First-principles data

Within PBEsol, MgSiO₃ (Imm2) is found to have a volume per atom of 8.7 Å^3/atom. Measurements on MgSiO3 (Pbca) find a volume of 10.41 Å³/atom (diffraction). Within BLYP, hafnium zirconium oxide (HfZrO₄) (Pmmn) (+3% uniaxial strain along [010]) is found to have a volume per atom of 11.9 Å^3/atom. Within PBEsol, Li7NbO6 (R3) (+2% biaxial strain in the (10-10) plane) is found to have a volume per atom of 9.4 Å^3/atom. Within PBE, LaAgBiSb (P4/nmm) is found to have a volume per atom of 27.9 Å^3/atom. CsLaTi2S6 (P-6m2) (at 3 GPa) was studied in PW91, where its volume per atom equals 21.5 Å^3/atom. Within r²SCAN, MnSO₄ (F4̄3m) (at 1.5 GPa) is found to have a volume per atom of 20.9 Å^3/atom. Experimentally, MnSO4 (Cmcm) at ambient pressure has a volume of 12.09 Å³/atom (diffraction). Within PBE+D3(BJ), alpha-Sn (+1.6% uniaxial strain along [001]) is found to have a volume per atom of 36.2 Å^3/atom. Experiment gives unstrained Sn (Fd-3m) a volume of 34.19 Å³/atom (diffraction). SrHfSb₂Te₂ (P4mm) (-0.75% biaxial strain in the (100) plane) was studied in PBEsol, where its volume per atom equals 27.4 Å^3/atom. Within SevenNet-l3i5 (machine-learned potential), strontium tin zirconium oxide (SrSnZr₂O₆) (P4/mmm) is found to have a volume per atom of 14.8 Å^3/atom. Within PET-MAD-S 1.6 (machine-learned potential), titanium tin oxide (TiSn₃O₈) (Immm) (-3% uniaxial strain along [100]) is found to have a volume per atom of 11.6 Å^3/atom. Within PBEsol, ruthenium iridium nickel silicide (RuIr₃Ni₂Si₃) (P3m1) is found to have a volume per atom of 14.1 Å^3/atom. CsCl-type AuMg was studied in PBE, where its volume per atom equals 18.1 Å^3/atom. In experiments on it, the volume is 17.31 Å³/atom (diffraction). intermetallic RePt₉ (P6̄m2) was studied in GFN1-xTB (tight binding) (remark: doubtful: it relaxed to a cell whose proportions differ from the given one's by over 8%), where its volume per atom equals 17.4 Å^3/atom. Ba₂Zr₂SSe₅ (Amm2) was studied in PBE, where its volume per atom equals 28.7 Å^3/atom. lanthanum fluoride (LaF₃) (Pnma) (+0.5% uniaxial strain along [100]) was studied in PBE, where its volume per atom equals 14.7 Å^3/atom. In experiments on unstrained LaF3 (P-3c1), the volume is 13.69 Å³/atom (diffraction). Cd₅STe₄ (R3m) (+1.6% uniaxial strain along [11-20]) was studied in PET-OMat-S (machine-learned potential), where its volume per atom equals 34.4 Å^3/atom.